Computed values

Compound	Space group	Case	Functional	Result	expt.
monoclinic Rb3BAs2	C2/c, no. 15	external pressure of 3 GPa	PET-MAD-S 1.6 (machine-learned potential)	volume per atom 31 Å3/atom	Rb3BAs2 (C2/c) at ambient pressure: volume = 34.62 Å³/atom (diffraction)
trigonal WTiCrN3	P3m1, no. 156	-	optB88-vdW	enthalpy of formation -1.0 eV atom⁻¹	-